Calculations on AlB2-type ZrB2 in P6/mmm with DFT (LDA) yield a mean atomic volume of 9.9 Å³ per atom. In the lab, it shows a volume of 10.18 Å³/atom (diffraction). Calculations on LaAlO3 in P-6m2 with PET-OMat-S (machine-learned potential) yield a mean atomic volume of 16.7 Å³ per atom. Experiment gives LaAlO3 (Pm-3m) a volume of 11.08 Å³/atom (diffraction).